Simulation summary

MACE-MPA-0 (machine-learned potential) gives cubic ordered Ta0.5Nb0.5 (Pm-3m, No. 221) a Debye temperature from elastic constants of 163.7 K. Experiment gives Ta0.5Nb0.5 (alloy, Im-3m) a Debye temperature of 260 K (calorimetric, low-temperature specific heat).